Cd2ZnTeO6 in R3 | HSE | computed smallest direct gap: 2.67 eV | bandgap calculated with spin–orbit coupling (SOC): 2.65 eV | computed lowest direct energy gap with spin–orbit effects: 2.66 eV
sodium uranium chloride Na5U2Cl12 in P-1 | HSE | computed smallest direct gap: 0.17 eV
rubidium zinc oxide Rb2Zn2O3 in C2/m | HSE | computed smallest direct gap: 3.07 eV | bandgap calculated with spin–orbit coupling (SOC): 3.07 eV
silver hexafluoroarsenate in P-31c | HSE | computed smallest direct gap: 4.46 eV | bandgap calculated with spin–orbit coupling (SOC): 4.36 eV
tetragonal yttrium oxyfluoride | HSE | computed smallest direct gap: 6.89 eV | bandgap calculated with spin–orbit coupling (SOC): 6.64 eV; vs experiment: YOF (R-3m): band gap 7.2 eV (powder)
radium strontium scandium oxide Ra2SrSc2O6 in I4/mmm | HSE | computed smallest direct gap: 4.03 eV | bandgap calculated with spin–orbit coupling (SOC): 4.03 eV | computed lowest direct energy gap with spin–orbit effects: 4.03 eV
RbCmW2O8 in C2/c | HSE | computed smallest direct gap: 5.00 eV | bandgap calculated with spin–orbit coupling (SOC): 4.30 eV
LiSrLa3MnO8 in Amm2 | r2SCAN+U | computed smallest direct gap: 2.44 eV
barium selenate in P21/c | HSE | computed smallest direct gap: 6.16 eV | bandgap calculated with spin–orbit coupling (SOC): 6.09 eV
Na2CeS3 in C2/m | HSE | computed smallest direct gap: 2.52 eV | bandgap calculated with spin–orbit coupling (SOC): 2.38 eV
plutonium molybdenum fluoride PuMoF6 in C2/m | HSE | computed smallest direct gap: 3.32 eV
C16H30Al2N2O2 in P-1 | HSE | computed smallest direct gap: 3.66 eV | bandgap calculated with spin–orbit coupling (SOC): 3.61 eV
Y2ZnMnO6 in P21/c | HSE | computed smallest direct gap: 3.75 eV
sodium indium vanadium chloride Na2InVCl6 in P1 | HSE | computed smallest direct gap: 1.90 eV
potassium silver iron bromide KAgFe2Br8 in P-3 | HSE | computed smallest direct gap: 2.43 eV
C8H7BrClNO in P21/c | HSE | computed smallest direct gap: 4.49 eV | bandgap calculated with spin–orbit coupling (SOC): 4.40 eV
C8H16CaO9P2 in C2/c | r2SCAN+rVV10 | computed smallest direct gap: 4.37 eV
MgCrON in P4/mmm | HSE | computed smallest direct gap: 1.03 eV
Co7Sb2O12 in C2 | HSE | computed smallest direct gap: 2.15 eV | bandgap calculated with spin–orbit coupling (SOC): 2.14 eV
Ac2Te2S in Cmc21 | HSE | computed smallest direct gap: 2.08 eV | bandgap calculated with spin–orbit coupling (SOC): 1.90 eV | computed lowest direct energy gap with spin–orbit effects: 1.96 eV
AuScSnSeS2 in Cmcm | HSE | computed smallest direct gap: 1.75 eV | bandgap calculated with spin–orbit coupling (SOC): 0.68 eV | computed lowest direct energy gap with spin–orbit effects: 1.67 eV
zirconium nitride iodide in R-3m | HSE | computed smallest direct gap: 2.75 eV | bandgap calculated with spin–orbit coupling (SOC): 1.07 eV | computed lowest direct energy gap with spin–orbit effects: 2.31 eV
C2H6N8O4 in P-1 | r2SCAN+rVV10 | computed smallest direct gap: 2.89 eV
CrAsTe in P213 | HSE | computed smallest direct gap: 1.39 eV | bandgap calculated with spin–orbit coupling (SOC): 1.01 eV